DFT results

Mn2Ni4ZnGe in C2/m; MACE-MPA-0 (machine-learned potential) (remark: without LO-TO splitting); highest-frequency Γ mode without LO–TO splitting 247 1/cm
ordered Al0.75In0.25P in P-43m, cubic, under biaxial strain of -0.5% in the (001) plane; GFN1-xTB (tight binding) (remark: without LO-TO splitting); highest-frequency Γ mode without LO–TO splitting 364 1/cm
ZrHfSr2O6 in Pmm2, orthorhombic; MACE-MPA-0 (machine-learned potential) (remark: without LO-TO splitting); highest-frequency Γ mode without LO–TO splitting 780 1/cm
NiCoPt2Si4 in Pm, monoclinic; MACE-MPA-0 (machine-learned potential) (remark: without LO-TO splitting); highest-frequency Γ mode without LO–TO splitting 391 1/cm
Y2InGaS6 in P-6m2; DFT (LDA) (remark: without LO-TO splitting); highest-frequency Γ mode without LO–TO splitting 369 1/cm
B3PAsSb in P3m1; PET-OMat-S (machine-learned potential) (remark: without LO-TO splitting); highest-frequency Γ mode without LO–TO splitting 761 1/cm
In2PAs in P-4m2; GFN1-xTB (tight binding) (remark: without LO-TO splitting); highest-frequency Γ mode without LO–TO splitting 327 1/cm
AlInScN3 in P-3m1, trigonal; PET-OMAD-S (machine-learned potential) (remark: without LO-TO splitting); highest-frequency Γ mode without LO–TO splitting 683 1/cm
ZnMn in Pm-3m, cubic; DFT (r2SCAN) (remark: not the ground state; doubtful; without LO-TO splitting); highest-frequency Γ mode without LO–TO splitting 218 1/cm
Hg5SSe3Te in Imm2, orthorhombic; Stillinger-Weber (force field) (remark: without LO-TO splitting); highest-frequency Γ mode without LO–TO splitting 333 1/cm
GeSi7 in Pm, +4.5% shear strain between [010] and [100]; DFT-PBEsol (remark: without LO-TO splitting); highest-frequency Γ mode without LO–TO splitting 499 1/cm
Li2O in Fm-3m, +1% biaxial strain in the (111) plane; LAK (remark: doubtful; without LO-TO splitting); highest-frequency Γ mode without LO–TO splitting 514 1/cm; vs experimental value: unstrained Li2O (antifluorite, Fm-3m): highest zone-centre phonon = 520 cm⁻¹ (powder, Raman spectroscopy)